{"formula": "delta-VN", "expt.": "formation enthalpy = -217.3 kJ/mol (B1)", "xc": "revPBE+D3", "heat of formation [eV/atom]": -1.05}
{"formula": "NbCo3", "sg": "P63mc", "expt.": "NbCo3 (phase not stated): formation enthalpy = -14.1 kcal/mol (298 K)", "xc": "MACE-MPA-0 (a learned potential that was trained on PBE), at its own relaxed structure and not DFT's", "heat of formation [eV/atom]": -0.10}
{"formula": "tetragonal Ba2Cu3O4Cl2", "sg": "#139", "expt.": "a = 5.514, c = 13.824 Å (polycrystal, 298 K, XRD Rietveld refinement)", "xc": "PBE0", "cell length a [Å]": 5.507, "lattice parameter c [Å]": 14.157}
{"formula": "rock-salt KBr", "expt.": "longitudinal speed of sound = 3.051 km/s (rock salt, single crystal, 300 K, Hill average of single-crystal constants, ultrasonic pulse), transverse speed of sound = 1.695 km/s (isotropic speed), Debye temperature = 180 K (calorimetric)", "xc": "AM05", "longitudinal acoustic velocity (v_L) [km s⁻¹]": 2.91, "transverse sound speed c_T [km s⁻¹]": 1.67, "θ_D [K]": 163}
{"formula": "monoclinic BaCuB2O5", "sg": "#5", "expt.": "volume = 13.04 Å³/atom (diffraction)", "xc": "DFT-HSE06", "mean atomic volume [Å^3/atom]": 13.3}
{"formula": "chernovite-(Y) (YAsO4)", "xc": "DFT-r2SCAN", "cohesion energy [eV/atom]": 5.68}
{"formula": "orthorhombic Cu2CdSiS4", "sg": "#31", "expt.": "band gap = 2.45 eV (orthorhombic)", "xc": "revPBE", "computed electronic band gap [eV]": 0.92}
{"formula": "Na2MoO4", "sg": "Fd-3m", "expt.": "a = 9.108 Å (spinel, 298 K)", "xc": "DFT-r2SCAN", "cell length a [Å]": 9.067}